Calculated properties

Cu3S2Se2Ta (space group Cmm2, orthorhombic) / LDA (remark: doubtful: it includes the strain energy of another functional's geometry) / ΔEf: -0.54 eV atom⁻¹
zinc-blende InSb (space group F-43m) / r2SCAN / atomic volume: 35.2 Å^3/atom [experimental value: volume = 34.12 Å³/atom (diffraction)]
(100) BiLaOSe2 surface (space group P4/nmm, tetragonal), 4.1 Å film / PBEsol / E_vac − E_CBM: 4.32 eV
Br3Cl5TaY (space group P1, triclinic) / HSE06@PBE / theoretical electronic band gap: 2.77 eV
(110) Ge2Si2TaTi surface (space group F222, orthorhombic), 4.2 Å film / SevenNet-l3i5 (machine-learned potential) / E_surf: 1.12 J/m^2
1T-LiS2Ti (space group P-3m1, trigonal) / PBEsol / ΔEf: -1.52 eV atom⁻¹
MoS2Se2W (space group P-6m2, hexagonal), Se_i^0 defect, 24-atom cell / PBE+D3(BJ) / maximum atomic displacement in the host lattice: 0.974 angstrom
CaGeMg (space group F-43m, cubic) / PBE (remark: without LO-TO splitting) / highest-frequency Γ mode without LO–TO splitting: 218 cm^-1
(0001) HfTi3 surface (space group P63/mmc, hexagonal), 7.0 Å film / PBEsol / electron work function: 4.45 eV
Ga4S2SeTe, 2D form / HSE06 (remark: doubtful: it includes the strain energy of another functional's geometry) / E_mix (reference: Ga2SeS and Ga2TeS sheets of the same type): 2.350 meV per atom
Cd2F9K3Mg (space group P-3m1, trigonal) / r2SCAN / theoretical electronic band gap: 4.94 eV
(001) monoclinic CuF2 surface, 4.7 Å film / PBE / electron work function: 7.40 eV
(100) NbO4Ti surface (space group I-4m2, tetragonal), 5.9 Å film / PBE / electron work function: 3.71 eV
AlIn2NP2 (space group Pm, monoclinic) / r2SCAN / average In nearest-neighbor distance: 2.286 angstrom / average Al nearest-neighbor distance: 2.003 angstrom
Mo2ReS8W (space group Pmm2, orthorhombic), W_i^0 defect, 24-atom cell, from the pure elements / PBE+D3(BJ) (remark: doubtful: the reference from which the result counts may be unsound) / formation energy: 3.42 eV
LiNbO3-type NiO3Ti / PBE (remark: not the ground state; doubtful) / largest local magnetic moment (spin contribution): 1.516 μ_B [experimental value: NiO3Ti (R-3): ordered moment = 2.25 μB (for Ni)]
CdI2-type HfS2, I_S defect, under -3% of biaxial strain in the (0001) plane, 1 in 18 / MACE-MPA-0+D3(BJ) (machine-learned potential) / substitution energy: 0.53 eV
(010) pyrite-type PdSe2 surface, 6.4 Å film / PBEsol / E_surf: 0.32 J/m^2
S3Se4Sn8Te, 2D form / LDA / E_vac − E_CBM: 3.66 eV
Cu2Se2Tl (space group I4/mmm, tetragonal) / PBEsol / atomic volume: 20.2 Å^3/atom
GeSi2N4 (space group Pm), neutral Ge vacancy (site 2 of 2), 28-atom cell / PBEsol+D3(BJ) / theoretical largest gap near EF: 3.120 eV / theoretical HOMO-LUMO energy gap ΔEHL: 0.000 eV
(010) NiPtRu2 surface (space group Cm, monoclinic), 5.3 Å film / r2SCAN / average DOS within approximately ±0.2 eV of the Fermi level: 1.461 states/eV per atom
(110) c-AsB surface, 20.4 Å film / HSE06@PBE / theoretical direct gap Eg,dir: 2.266 eV [experimental value: bulk AsB (F-43m): smallest direct gap = 4.12 eV (298 K, ellipsometry)]
SZn (space group P3m1, trigonal), Va_Zn^0 defect (site 8 of 8), 48-atom cell / PBEsol+D3 (remark: doubtful: the moment doesn't fit the electron count, so bands are partly filled on this k-mesh) / total spin magnetic moment of the cell: 0.901 μ_B / largest local magnetic moment (spin contribution): 0.186 μ_B